{"compound": "3C-carborundum", "system": "[110] axis strained uniaxially by -1%", "measured": "unstrained SiC (3C (zinc blende), F-43m): highest zone-centre phonon 797.5 cm⁻¹ (292 K, FTIR reflectance)", "method": "PBEsol", "remark": "without LO-TO splitting", "highest phonon wavenumber at q = 0 (without LO–TO splitting) [cm^-1]": 798}
{"compound": "ZnSiN₂ (zinc silicon nitride)", "space_group": "R-3m, rhombohedral", "method": "PBEsol", "directionally averaged hole effective mass (harmonic mean) [mₑ]": 0.666, "Voigt–Reuss–Hill shear modulus [GPa]": 126.9, "aggregate Young's modulus Y (VRH) [GPa]": 326.0, "C11 [GPa]": 547.8, "C12 [GPa]": 133.6}